With PBE, we obtain for Mg2C (space group Fm-3m) a theoretical direct gap Eg,dir of 1.437 eV.

Calculations on AlSb with PBEsol yield a hole conductivity effective mass (directional harmonic mean) of 0.173 m0, a Voigt–Reuss–Hill shear modulus of 28.78 GPa, an E_VRH of 73.30 GPa, a C11 of 80.53 GPa, a C12 of 40.60 GPa and a C44 of 36.78 GPa. As measured, AlSb (F-43m) has a hole mass of 0.4 m_e (mean value), a shear modulus of 32.5 GPa (isotropic average), a Young's modulus of 83 GPa (polycrystal, 298 K), a C11 of 89.4 GPa (ZnS type, single crystal, adiabatic), a C12 of 43.41 GPa (single crystal, 298 K) and a C44 of 41.6 GPa (cubic ZnS structure).

Calculations on CuAu-ordered Ga2PAs (space group P-4m2) (+1.5% biaxial strain in the (001) plane) with PBE+D3 yield a cell volume per atom of 22.5 A^3/atom.

With PBEsol, we obtain for orthorhombic In (space group Cmce, No. 64) (remark: without LO-TO splitting) a top zone-centre optical mode of 159 cm-1.

Calculations on HgS (space group P3121) with PBEsol yield a compression modulus of 67 GPa. Experimentally, it has a bulk modulus of 19.4 GPa (powder, high-pressure X-ray diffraction to 20 GPa).

Calculations on cubic Nb3Sb (space group Pm-3n, No. 223) (at 6 GPa) with revPBE yield a theoretical band gap Eg of 0.00 eV. In the lab, Nb3Sb (Pm-3n) at ambient pressure shows a band gap of 0 eV (a metal, no gap).

Calculations on tetragonal TiSi2C3 (space group I-4m2, No. 119) (+3% biaxial strain parallel to (001)) with GLLB-SC (remark: doubtful) yield an electron band mass of 0.33 m0.

Calculations on AlBP2 (space group P-4m2) (-1.5% biaxial strain in the (110) plane) with PET-OMat-S (machine-learned potential) yield a minimum optical phonon frequency ω_min at the Γ point (imaginary modes negative) of 194.9 cm-1.